Within r2SCAN, GaTaF6 (P1) is found to have a formation enthalpy of -3.06 eV/atom.
RaBa3O4 (Pm-3m) was studied in HSE06, where its calculated minimum direct band gap equals 3.12 eV and its calculated band gap with SOC equals 2.86 eV.
Within r2SCAN, Mg4Ta6Mo6InGeC9 (C2/m) is found to have a volume per atom of 13.8 Å^3/atom.
Gd5Si3O12N (P63/m) was studied in r2SCAN, where its ρ_calc equals 6.64 g cm⁻³, its energy relative to the most stable decomposition products equals 50 meV atom⁻¹ and its atomization energy per atom equals 6.81 eV/atom.
Within r2SCAN, Ni3GaTe2 (P63/mmc) is found to have a volume per atom of 17.6 Å^3/atom.
Ni4Zn2AlGe (Pmmm) was studied in r2SCAN, where its modulus of rigidity equals 52 GPa and its Young's modulus E equals 142 GPa.
Within r2SCAN, FeCo2Ge4(20-1) surface (C2/m) is found to have a surface energy γ of 1.33 J m-2.
Within r2SCAN+rVV10, MnIn23As8Se23Br (Cm) is found to have a modulus of rigidity of 17 GPa and a Young's modulus E of 42 GPa.
TlTaO3 (Pm-3m) was studied in r2SCAN, where its volume per atom equals 13.2 Å^3/atom.
aluminum arsenate (Cmmm) was studied in r2SCAN, where its volume per atom equals 8.9 Å^3/atom. Experiment gives AlAsO4 (P3121) a volume of 13.61 Å³/atom (173 K, diffraction).
Within r2SCAN, Li2Mo3Se4 (P-1) is found to have a magnetization M of 0.00 μ_B/atom.
Zr3Ge5 (Cmcm) was studied in r2SCAN, where its magnetization M equals 0.00 μ_B/atom.